Simulation summary

Compound & Symmetry & Case & Functional & Remark & Magnetic moment [μB/atom] & experiment \\
\hline
Mn2FeIn & P4/mmm & - & LDA (VWN) & - & 1.70 & - \\
hexagonal close-packed Ni & - & - & r2SCAN+SOC & - & 0.68 & Ni (Fm-3m): saturation moment per atom 0.604 μB (extrapolated to 0 K) \\
1T-VSe$_{2}$ & - & - & LDA & - & 0.19 & - \\
HfMnCu$_{3}$Zn & R3m & - & r2SCAN & not the ground state & 0.60 & - \\
Co8SnGe & C2/m & - & BEEF-vdW & - & 1.09 & - \\
TaCrSiC3 & P3m1 & - & PBEsol & - & 0.23 & - \\
TaTiFe4 & F-43m & on the lattice of HfTiFe4 & AM05+SOC & doubtful & 1.05 & - \\
L12 TiCo$_{3}$ & - & -3.6% (111) biaxial strain & r2SCAN & doubtful & 0.69 & - \\
VClBr$_{3}$ & Pmn2$_{1}$ & at 2 gigapascals & HSE06+D3(BJ) & - & 0.20 & - \\
hexagonal Mn3Ge & P63/mmc & - & r2SCAN & - & 2.60 & Mn3Ge (D0_22, I4/mmm): saturation moment per atom 0.23 μB (298 K, composition Mn3.4Ge) \\
TiAu$_{2}$Cu & P4/mmm & - & PBEsol & - & 0.15 & - \\
FeC2N2S2 & C2/m & -1.5% uniaxial strain along [100] & HISS & not the ground state & 0.57 & - \\
defect chalcopyrite MnGa$_{2}$S$_{4}$ & - & +3% (001) biaxial strain & MGGAC & - & 0.71 & - \\
CoAlRuCu & I4/mmm & - & LDA & - & 0.35 & - \\
VH$_{4}$O$_{2}$Br$_{2}$ & C2/m & - & PBEsol+SOC & not the ground state & 0.33 & - \\
Zr$_{2}$VW & R-3m & - & HISS & - & 0.33 & - \\
K$_{3}$CrMo$_{2}$O$_{6}$ & C2/m & - & r2SCAN & not the ground state; doubtful: the cell isn't fully relaxed & 0.58 & - \\
VCrNbC3 & C2 & - & r2SCAN & - & 0.38 & - \\
Ca$_{2}$MnO$_{3}$ & Immm & - & PBEsol+SOC & - & 0.00 & - \\
RbFeSe$_{2}$ & C2/c & +1.6% (010) biaxial strain & LDA & - & 0.00 & - \\
CoPdNi$_{2}$N & P4/mmm & - & r2SCAN+SOC & - & 0.66 & - \\
Sr$_{2}$RuAlO$_{6}$ & Fm-3m & +1.5% (001) biaxial strain & r2SCAN+SOC & not the ground state & 0.30 & - \\
Cs$_{2}$V$_{2}$Br$_{5}$Cl & Amm2 & - & BLYP+U & not the ground state & 0.60 & - \\
CoNi2Al & R-3m & on the lattice of CoNi2Cu & r2SCAN & - & 0.68 & - \\
LaMn$_{2}$Si$_{2}$ & I4/mmm & - & r2SCAN & - & 0.90 & net moment 0.688 μB/atom (give or take 0.08, the ferromagnetic component of a canted order, at 3 K, by neutron diffraction, on a powder) \\
FeNi$_{2}$S$_{4}$ & C2/m & - & r2SCAN+SOC & doubtful & 0.27 & - \\
cubic BaFeO$_{3}$ & Pm-3m & - & r2SCAN+SOC & - & 0.80 & saturation moment per atom 0.7 μB (cubic perovskite, powder, in a saturating field, magnetisation) \\
TlMnF$_{6}$ & R-3 & - & PBEsol+SOC & - & 0.50 & - \\
Cu2Br3Cl & Pm & - & rVV10+SOC & - & 0.12 & - \\
W$_{2}$MnS$_{4}$Se$_{2}$ & P3m1 & - & r2SCAN & not the ground state & 0.33 & - \\
MnIr & Pmma & - & WC & - & 0.00 & - \\
MgV$_{2}$Te$_{4}$ & C2/m & - & r2SCAN+rVV10 & - & 0.57 & - \\